Formula	Symmetry	Case	Theory	Remark	Result	expt.
Mg2AsCl	R3m	-	PBEsol	-	cell volume per atom 26 Å³ per atom	-
K5Ca2Bi3	I4/mmm	-	PBE	-	cell volume per atom 42 Å³ per atom	-
(010) CeLaAl2Si2 surface	Imm2	8.5 Å thick layer	PBE	-	work function Φ 3.5 eV	-
(11-20) IrCo surface	R-3m	6.7 Å thick layer	PBE	not the ground state	E_surf 2.5 J/m2	-
(11-20) InGaAl3As5 surface	R3m	6.2 Å thick layer	PBE	-	electron affinity 4.8 eV	-
Rh2O3(II)-type In2O3	-	-	PBEsol	-	unit cell dimension a 7.977 Å; b-axis length 5.528 Å; length of lattice vector c 5.615 Å; ρ 7.448 g/cm^3; mean NN distance 2.146 Å; mean In–neighbor distance (6 nearest neighbors) 2.199 Å	a = 7.929, b = 5.482, c = 5.59 Å (powder, on the paper's own axes); In2O3 (Ia-3): density = 7.2 g/cm³
Ge4STeSe2	Pm	-	rVV10	doubtful: the cell and its end members may not have kept one structure	enthalpy of mixing ΔH_mix from the Pm end members Ge4SSe3 and Ge4STe3 16.55 meV per atom	-
WTaS3Se	P3m1	neutral sulfur on the tungsten site (S_W), 24-atom simulation cell	PBE+D3(BJ)	-	mean outward displacement of first-shell atoms from the defect site 0.072 Å; largest host-atom relaxation distance 0.144 Å	-
(100) IrCoNiSi6 surface	Imm2	7.6 Å thick layer	PBE	doubtful: it includes the strain energy of another functional's geometry	E_surf 1.5 J/m2	-
GaSe	-	sheet	PBEsol	-	unit cell dimension a 3.744 Å; b-axis length 6.478 Å; mean NN distance 2.445 Å; thickness t measured between outermost atomic centres 4.782 Å; mean Se–neighbor distance (3 nearest neighbors) 2.460 Å	-
Sn2ScBiSb2Te8	-	sheet	PBE	doubtful	ionization potential 5.1 eV	-
Hf2TiS6	C2/m	sheet, 2 layers	r2SCAN+D3(BJ)	-	mean NN distance 2.475 Å; thickness t measured between outermost atomic centres 8.764 Å; average interlayer distance d 5.842 Å	-
rock-salt MgSe	Fm-3m	(001) surface, 8.2 Å film	r2SCAN	-	ionization potential 5.6 eV	-
Li3BS3	Pnma	neutral lithium vacancy (V_Li) (site 2 of 2), 28-atom supercell, elemental reference states	r2SCAN+D3(BJ)	doubtful: it includes the strain energy of another functional's geometry	ΔEf 3.8 eV	-
HfZrS4	P2/m	sheet, 3-layer stack	vdW-DF-cx	-	calculated Eg 0.9 eV	-
BiVP2Br2	Pm	sheet, 2 layers	PBE+D3(BJ)	-	net magnetic moment μ 0.0 μ_B/atom	-
A15 Mo3Si	-	neutral molybdenum on the silicon site (Mo_Si), 32-atom simulation cell	LDA	-	near-Fermi-level density of states (DOS, window half-width ≈ 0.4 eV) 0.582 states/eV per atom	-
SnOS	P213	tantalum on the tin site (Ta_Sn), 1 of 8 replaced	revTPSS	doubtful: it includes the strain energy of another functional's geometry	substitutional energy -2.6 eV	-
(11-20) AlBN2 surface	P3m1	7.1 Å thick layer	vdW-DF-cx	-	electron affinity 2.9 eV	-
TeO2	P212121	(010) surface, 4.9 Å film	PBEsol	-	ionization potential 5.6 eV	-
Ge3Si	P-4m2	gallium on the silicon site (Ga_Si), 1 of 16 replaced	r2SCAN	doubtful	substitutional energy 0.1 eV	-
In5Sn	R32	neutral oxygen interstitial (O_i), in-plane strain: +2% biaxial, plane: (0001), cell size: 24 atoms, μ_Sn at the Sn-rich limit	optB88-vdW	doubtful: it includes the strain energy of another functional's geometry	ΔEf -1.9 eV	-
Ga2AlP2As	P3m1	neutral As vacancy, 24-atom cell	HSEsol	doubtful	total spin magnetic moment of the cell 0.500 μB; maximum spin magnetic moment on a single atom 0.040 μB	-
HfN	P63/mmc	-	CHGNet 0.3.0 (machine-learned potential)	-	cell volume per atom 12 Å³ per atom	HfN (Fm-3m): volume = 11.53 Å³/atom (diffraction)
monoclinic LiYO2	-	-	PBEsol	-	unit cell dimension a 6.154 Å; b-axis length 6.092 Å; length of lattice vector c 6.250 Å; ρ 4.162 g/cm^3; mean NN distance 1.988 Å; lattice parameter β (conventional cell) 119.5 degrees	a = 6.116, b = 6.189, c = 6.197 Å (structure determination, on the paper's own axes); LiYO2 (phase not stated): density = 4.12 g/cm³
Ta3NbV2N6	P3	-	LDA	-	E_f -1.8 eV per atom	-
(010) PtGe2 surface	Pnnm	15.5 Å thick layer	PBE	-	near-Fermi-level density of states (DOS, window half-width ≈ 0.2 eV) 0.454 states/eV per atom	-
InBGaAl2P5	R3m	-	PET-MAD-S 1.6 (machine-learned potential)	-	second-order elastic constant C44 43.84 GPa; max. Γ phonon freq. (computed cell) 705.5 cm⁻¹; enthalpy of mixing ΔH_mix from the R3m end members In2GaAl2P5 and B2GaAl2P5 58.73 meV per atom	-
MoSTe	P-3m1	-	PET-OMat-S+D3(BJ) (machine-learned potential)	-	E_f -0.6 eV per atom	-
Ba3Mo2O7	I4/mmm	neutral carbon interstitial (C_i), 24-atom supercell, elemental reference states	PBEsol	-	ΔEf 7.5 eV	-
MnFeNi2	P4/mmm	(110) surface, 7.4 Å film	PBE	-	mean NN distance 2.467 Å; slab thickness d between the centres of the outermost atoms 6.115 Å; separation of the closest pair of atoms 2.440 Å	-
(0001) SnGe surface	R-3m	H-terminated 21.2 Å slab	PBE	doubtful	near-Fermi-level density of states (DOS, window half-width ≈ 0.2 eV) 0.030 states/eV per atom	-